DFT results

DFT (r2SCAN) run on CdSb-type zinc monoantimonide, -2% uniaxial strain along [100] (remark: without LO-TO splitting) finished: ω_max(Γ) = 197 cm-1 [experiment: unstrained ZnSb (orthorhombic, Pbca): highest zone-centre phonon 195 cm⁻¹ (single crystal, infrared reflectivity)]